PET-OMat-S (machine-learned potential) run on GeSi₅C₅Sn (P3m1), +1% biaxial strain in the (0001) plane finished: atomic volume = 13.0 A^3/atom
r2SCAN+rVV10 run on TaNbB₂ (Amm2), +3% uniaxial strain along [100] finished: electronic DOS in a window of about ±0.2 eV centered on the Fermi energy = 0.200 states/eV per atom
PBE run on LaMoGe₃ (P6₃/mmc) finished: lowest zone-center optical phonon frequency (negative if imaginary) = 59.38 cm^-1
MACE-MPA-0 (machine-learned potential) run on RhAl₄ (R3̄m) finished: ΔEf = -0.34 eV/atom
LDA run on 1T-TiSe2 (P-3m1), -0.75% biaxial strain in the (0001) plane (remark: without LO-TO splitting) finished: top zone-centre optical mode = 320 cm^-1
SCAN run on VOF₃ (Pnc2) (remark: doubtful: it includes the strain energy of another functional's geometry) finished: ΔEf = -2.75 eV/atom
PET-MAD-S 1.6 (machine-learned potential) run on Ga₂AsCl (Pmn2₁), +2% biaxial strain in the (001) plane, other dimensions held finished: strain energy per atom = 3.900 meV/atom, direction-averaged in-plane stress σip (positive for tension) = 1.114 GPa
PBEsol run on GaP (R3̄m) (remark: doubtful) finished: static εr = 13.8 [lab value: GaP (zincblende, F-43m): static permittivity 11.1 (300 K)]
SevenNet-l3i5 (machine-learned potential) run on MnNi₃O₄ (P2/m), +1% biaxial strain in the (001) plane finished: atomic volume = 10.0 A^3/atom
rev-vdW-DF2 run on GaGe₂InTe₅ (P3m1), on the lattice of ScGe2InTe5 finished: electronic DOS in a window of about ±0.2 eV centered on the Fermi energy = 0.348 states/eV per atom
PET-OMAD-S (machine-learned potential) run on Ti2CSi (Pmc21) finished: ΔEf = -0.60 eV/atom
PET-OMat-S (machine-learned potential) run on TaCrN₂ (P4/mmm) finished: atomic volume = 9.9 A^3/atom
PET-OMAD-S (machine-learned potential) run on HfWCSi (R3m) finished: atomic volume = 14.0 A^3/atom
r2SCAN run on Hg3Bi2 (Pn-3m) finished: electronic DOS in a window of about ±0.2 eV centered on the Fermi energy = 0.559 states/eV per atom
PBE+D3(BJ) run on 1T-HfSe2 (P-3m1), at 2 GPa finished: atomic volume = 23.0 A^3/atom
TPSS run on In2GaAsSb2 (C2) finished: electronic DOS in a window of about ±0.4 eV centered on the Fermi energy = 0.453 states/eV per atom
MACE-MPA-0 (machine-learned potential) run on ZrSiS (P4/nmm), -0.5% biaxial strain in the (001) plane finished: lowest zone-center optical phonon frequency (negative if imaginary) = 142.6 cm^-1
PBEsol run on SnGe₃O₈ (Cmmm), -4.5% uniaxial strain along [001] finished: hole effective mass (harmonic mean over directions) = 1.438 mₑ
LDA run on PF4I (P4/nmm) finished: ΔEf = -1.94 eV/atom
PBEsol run on Mg₃ZnO₄ (C2/m), +6.75% shear strain between [100] and [010] finished: strain energy per atom = 12.26 meV/atom, tangential stress = 6.211 GPa
MACE-MPA-0 (machine-learned potential) run on Hf₃NbO₈ (Amm2) finished: ΔEf = -3.40 eV/atom
PBE run on ZrSn₂PtSe₈, 2D sheet, +1.5% biaxial strain in its plane finished: E_vac − E_VBM = 5.92 eV
rev-vdW-DF2 run on hexagonal CdS, at 2 GPa finished: atomic volume = 25.3 A^3/atom [lab value: CdS (P63mc) at ambient pressure: volume 25.12 Å³/atom (diffraction)]
PBE+D3(BJ) run on In₃GaSe₂S₂ (R3m), +3% biaxial strain in the (0001) plane, other dimensions held (remark: doubtful) finished: hole effective mass (harmonic mean over directions) = 0.401 mₑ
PET-OMAD-S (machine-learned potential) run on Heusler TiFe₂Sn, -1.5% biaxial strain in the (001) plane, other dimensions held (remark: without LO-TO splitting) finished: top zone-centre optical mode = 283 cm^-1
r2SCAN+rVV10 run on ReAg₂Cl₆ (R3̄) (remark: not the ground state) finished: hole effective mass (harmonic mean over directions) = 1.605 mₑ, highest spin magnetic moment among all atomic sites = 1.792 Bohr magnetons
PBEsol run on Sn₃SiO₈ (Immm), +2.25% biaxial strain in the (001) plane, other dimensions held finished: CBM effective mass = 0.18 mₑ
rSCAN run on huntite-type LaFe₃B₄O₁₂ (remark: not the ground state) finished: highest spin magnetic moment among all atomic sites = 4.187 Bohr magnetons
PBEsol run on InAuS₃ (Cc), -1.5% biaxial strain in the (001) plane (remark: doubtful) finished: hole effective mass (harmonic mean over directions) = 1.442 mₑ
PBEsol run on AlN (F-43m), at 3 GPa finished: theoretical VBM–CBM gap = 3.19 eV [lab value: AlN (zinc blende, F-43m) at ambient pressure: band gap 5.34 eV (indirect)]
WC run on Sb₆SSe₄Te₄, 2D sheet (remark: doubtful) finished: E_vac − E_CBM = 4.76 eV
r2SCAN run on Ge4AlInN2 (P-6m2) finished: ΔEf = 0.32 eV/atom